Benchmark for Ba3FeS5 (Pnma)

Volume
- calculated, r²SCAN+rVV10: 26.73 Å³/atom
- experiment: 27.94 Å³/atom (diffraction)